| Formula | Symmetry | Case | Functional | Computed band gap [eV] | measured |
|---|---|---|---|---|---|
| Ti₄Nb₃ (110) | I4/mmm, no. 139 | 4.6 Å slab | r²SCAN | 0.00 | - |
| ScNbO₄ (110) | C2/m, no. 12 | 3.7 Å slab | GGA-PBEsol | 3.96 | ScNbO4 (P2/c): optical gap = 4.8 eV (from a fit with excitons, not a Tauc plot, at room temperature, by diffuse reflectance, on a powder) |